[HSE06] Sr₂ZnGa₄Ge₃ in P4̄m2, neutral Ge vacancy (VGe) (4-fold site), 40-atom cell: D(E) averaged from about 0.4 eV below to about 0.4 eV above E_F = 0.246 states/eV per atom
[PET-MAD-S 1.6 (machine-learned potential)] Rb₂Cu₂ZrS₄ in P1̄, Ra-for-Rb substitution (RaRb), 1 in 6: ΔE_sub = -0.7 eV
[PET-OMat-S (machine-learned potential)] In₂GaAs₂Sb in P3̄m1: second-order elastic constant C44 = 27.33 GPa, ν_H = 0.361, polycrystalline longitudinal elastic wave velocity v_l = 3.422 km/s, S-wave velocity of the polycrystalline material = 1.596 km/s, Debye temperature derived from elastic moduli = 185.7 K
[PBEsol] Pd₈AuSn₂ in P1̄, Ga-for-Sn substitution (GaSn), 1 in 6: D(E) averaged from about 0.4 eV below to about 0.4 eV above E_F = 0.520 states/eV per atom
[r2SCAN] MnAl₅ in P2₁/m, Sn-for-Al substitution (SnAl) (site 4 of 4), 1 in 30: D(E) averaged from about 0.4 eV below to about 0.4 eV above E_F = 0.454 states/eV per atom
[HSE06] MgInBi in Pnma, neutral In-on-Bi antisite (InBi), 24-atom cell, from the pure elements (remark: doubtful: it includes the strain energy of another functional's geometry): E_form = 0.7 eV
[LDA] ordered Ba₀.₂Sr₀.₈O in C2/m, (010) face, 3.7 Å film: valence band maximum below the vacuum level = 3.0 eV
[HSE06] ScCr6Ge6 in P6/mmm, (10-11) surface, 3.8 Å film: D(E) averaged from about 0.2 eV below to about 0.2 eV above E_F = 0.279 states/eV per atom
[WC] HfZr4MoN6 in P3m1, Pb substituting for Zr (site 1 of 4), 1 in 16: D(E) averaged from about 0.4 eV below to about 0.4 eV above E_F = 0.381 states/eV per atom
[PBEsol] CdZnSeTe in I2₁2₁2₁, neutral Se vacancy (VSe) (site 1 of 2), 32-atom cell, from the pure elements: E_form = 3.0 eV
[r2SCAN] HfAuAg in P4/nmm, neutral Ag vacancy (VAg), 24-atom cell: average nearest-neighbor outward relaxation at the defect site = -0.078 Å, greatest distance moved by any host atom = 0.176 Å
[PBEsol] VCd₃Ga₃ in R3̄m: Debye temperature derived from elastic moduli = 314.9 K
[PBEsol] BiTeO3I in P21/c, Sn substituting for Bi, 1 in 4: net spin magnetization integrated over the cell = 1 Bohr magnetons, maximum local spin moment = 0.449 Bohr magnetons
[HSE06] Cs₂PtF₄Cl₂ in I4/mmm, (100) face, 13.9 Å film: valence band maximum below the vacuum level = 7.8 eV
[r2SCAN+D3(BJ)] Ca₂Cu₄ZnGe₃ in P4̄m2, Ga-for-Zn substitution (GaZn), 1 in 4: D(E) averaged from about 0.4 eV below to about 0.4 eV above E_F = 0.364 states/eV per atom
[MACE-MPA-0+D3(BJ) (machine-learned potential)] In₃GaAl₄P₈ in P3m1, neutral Ga-on-In antisite (GaIn) (site 1 of 3), 48-atom cell, from the pure elements: E_form = -0.6 eV
[r2SCAN+SOC] Ba₂ScP₂ in C2/c: D(E) averaged from about 0.4 eV below to about 0.4 eV above E_F = 0.593 states/eV per atom
[PBEsol] K₂NaP in P6₃mc (remark: doubtful: the gap is so narrow that the bands may be inverted): electron effective mass m* = 0.09 m₀
[r2SCAN] MoPt₂ in Immm, (100) face, 6.9 Å film: avg. NN distance r_NN = 2.628 Å, separation of the film's two opposite outermost atomic planes = 5.352 Å, smallest interatomic separation = 2.535 Å
[rVV10] LaCu2Sb2S2O4 in I4/mmm, neutral Cu vacancy, 44-atom cell: D(E) averaged from about 0.4 eV below to about 0.4 eV above E_F = 0.414 states/eV per atom
[r2SCAN] RbLi₂BiCl₆ in R3̄: theoretical lowest direct band-gap energy E_dir = 4.292 eV
[PET-OMat-S (machine-learned potential)] CdHg₃ZnTe₅ in R3m, (112̄0) face, 4.5 Å film: surface energy γ = 0.1 J/m²
[PBEsol] YNbN₂ in Pnma, (100) face, 14.0 Å film: surface energy γ = 2.9 J/m²
[PBEsol] TiMnIrZn, film with its surfaces parallel to the (110) planes, about 8 Å thick, with Ta for the outermost Ti: electron work function = 4.7 eV
[r2SCAN] Al₃GaTi₂O₁₀ in Cm: ΔH_f = -3.1 eV/atom
[N12-SX] Sc₃AuO₆ in P1̄, (100) face, 12.7 Å film: EA = 2.6 eV
[HSE12s] HZn2BO4 in P21, Cu substituting for Zn (site 2 of 2), 1 in 8: theoretical width of the largest electronic gap close to E_F = 4.838 eV, theoretical energy gap between occupied and unoccupied states = 4.838 eV, net spin magnetization integrated over the cell = 1 Bohr magnetons, maximum local spin moment = 0.851 Bohr magnetons; vs measured: undoped HZn2BO4 (P21): band gap 5.33 eV (powder, 295 K, diffuse reflectance)
[HSE06] ZnCd₃Hg₂S₆ in P1: theoretical energy band gap = 1.7 eV
[mTASK] Ti₈N₄O in P4̄m2, neutral Ti vacancy (VTi) (next to 1 N and 2 O), 26-atom cell: D(E) averaged from about 0.4 eV below to about 0.4 eV above E_F = 0.504 states/eV per atom
[LDA] CuAl5 in Pmmm, (110) surface, 6.7 Å film (remark: doubtful: it includes the strain energy of another functional's geometry): surface energy γ = 1.0 J/m²
[PBEsol] Pb₂SnS₂Te in P3̄m1 (remark: without LO-TO splitting): top zone-centre optical mode = 216 cm-1
[PBE0] Sc₃Ag₃TeSe₅ in P31m (remark: doubtful: it includes the strain energy of another functional's geometry): excess enthalpy over a mechanical mixture of P3̄m1 ScAgTe₂ and P3̄m1 ScAgSe₂ = 4.566 meV/atom